LDA run on C8H6Se2 [P21/c, monoclinic], at 1 GPa finished: cell volume per atom = 10.5 Å^3/atom
LDA run on TlKS [Pnma, orthorhombic] (remark: doubtful: it relaxed to a cell whose proportions differ from the given one's by over 8%) finished: cell volume per atom = 26.8 Å^3/atom
PBEsol run on TaCu [P4/nmm, tetragonal] finished: cell volume per atom = 14.6 Å^3/atom
r²SCAN run on V3Cr3Ge2 [Pmm2] finished: cell volume per atom = 12.4 Å^3/atom
rVV10 run on Mn3Al2Sn [Cmmm] finished: cell volume per atom = 14.5 Å^3/atom
PBEsol run on LuZnPO [R-3m, rhombohedral], -2.4% uniaxial strain along [0001] finished: cell volume per atom = 15.3 Å^3/atom
HISS run on MoPtAu [Cmmm, orthorhombic] finished: cell volume per atom = 15.6 Å^3/atom
PBEsol run on PdCo3Ni4Ge4 [P3m1, trigonal] finished: cell volume per atom = 11.9 Å^3/atom
r2SCAN+SOC run on Ti2InAl [P4/mmm, tetragonal], -0.8% biaxial strain in the (100) plane finished: cell volume per atom = 17.3 Å^3/atom
MACE-MPA-0 (machine-learned potential) run on BaMgSi [P63/mmc, hexagonal] finished: cell volume per atom = 29.8 Å^3/atom [lab value: BaMgSi (P4/nmm): volume 27.88 Å³/atom (diffraction)]
rVV10 run on C2H8FN4O4P [Cc, monoclinic], at 3 GPa finished: cell volume per atom = 8.3 Å^3/atom [lab value: C2H8FN4O4P (Cc) at ambient pressure: volume 9.40 Å³/atom (120 K, diffraction)]
HSE06 run on LiIrGe2O6 [R3] finished: cell volume per atom = 9.5 Å^3/atom
HSE06+D3 run on TaNbI6Br2 [C2, monoclinic] finished: cell volume per atom = 36.0 Å^3/atom
PET-OMat-S (machine-learned potential) run on NiAg3Cu4 [Pmm2, orthorhombic] finished: cell volume per atom = 13.9 Å^3/atom
r²SCAN run on Te2SeSO8 [Cm, monoclinic], -0.5% uniaxial strain along [010] finished: cell volume per atom = 15.2 Å^3/atom
rVV10 run on C5H12O4 [I-4] finished: cell volume per atom = 7.3 Å^3/atom [lab value: volume 7.49 Å³/atom (15 K, diffraction)]
r2SCAN+rVV10 run on Sn2SiPTe2 [P-4m2, tetragonal] finished: cell volume per atom = 24.8 Å^3/atom
LDA run on MnPtPd2 [P4/mmm, tetragonal] finished: cell volume per atom = 13.9 Å^3/atom
PBEsol run on VMnCoNi [Pmmm] (remark: doubtful) finished: cell volume per atom = 10.8 Å^3/atom
OFR2 run on NiPd3InSn [P3m1, trigonal] finished: cell volume per atom = 15.8 Å^3/atom
r2SCAN+D3(BJ) run on WS2 [P-6m2] finished: cell volume per atom = 18.5 Å^3/atom [lab value: WS2 (R3m): volume 17.74 Å³/atom (diffraction)]
AM05 run on NbAuAl [P63/mmc, hexagonal] finished: cell volume per atom = 16.4 Å^3/atom
SevenNet-0+D3(BJ) (machine-learned potential) run on C14H12Br4 [P-1, triclinic] finished: cell volume per atom = 12.0 Å^3/atom [lab value: volume 12.28 Å³/atom (100 K, diffraction)]
PBEsol run on Ca3In4Al2 [C2/m, monoclinic] finished: cell volume per atom = 24.5 Å^3/atom
HISS run on MgZnPt6 [Fm-3m], -0.8% biaxial strain in the (111) plane finished: cell volume per atom = 14.6 Å^3/atom
PET-OMat-S (machine-learned potential) run on PdTi2Te4 [C2/m, monoclinic] finished: cell volume per atom = 24.2 Å^3/atom
rev-vdW-DF2 run on CdSn3O4 [P4mm] finished: cell volume per atom = 17.7 Å^3/atom
PBEsol run on WMo3CrC5 [Amm2, orthorhombic] finished: cell volume per atom = 9.8 Å^3/atom
LDA run on BaMgTe2 [P4/mmm] finished: cell volume per atom = 34.5 Å^3/atom
PBEsol run on BePbN2 [I-42d, tetragonal] finished: cell volume per atom = 11.8 Å^3/atom
rev-vdW-DF2 run on VTe2 [P63mc, hexagonal], at 0.5 GPa finished: cell volume per atom = 24.8 Å^3/atom [lab value: VTe2 (C2/m) at ambient pressure: volume 24.47 Å³/atom (diffraction)]
PET-OMAD-S (machine-learned potential) run on L12 TaCo3, -1.5% uniaxial strain along [111] finished: cell volume per atom = 11.4 Å^3/atom [lab value: unstrained TaCo3 (Pm-3m): volume 12.36 Å³/atom (diffraction)]